formula & space group & system & method & largest atomic spin magnetic moment [μB] & experiment \\
\hline
MnBi2Te4 & R-3m, rhombohedral & - & LAK & 4.343 & ordered moment 4.04 μB (for Mn, 10 K, neutron powder diffraction) \\
CrMnAs2 & Pmc21, orthorhombic & - & PBEsol & 1.890 & - \\
GaAl5N6 & Cm, monoclinic & neutral Al vacancy (site 5 of 5), supercell size: 36 atoms & LDA & 0.407 & - \\
YSc3AlN5 & Cm & neutral Sc vacancy (site 3 of 3), 50-atom cell & PBEsol & 0.158 & - \\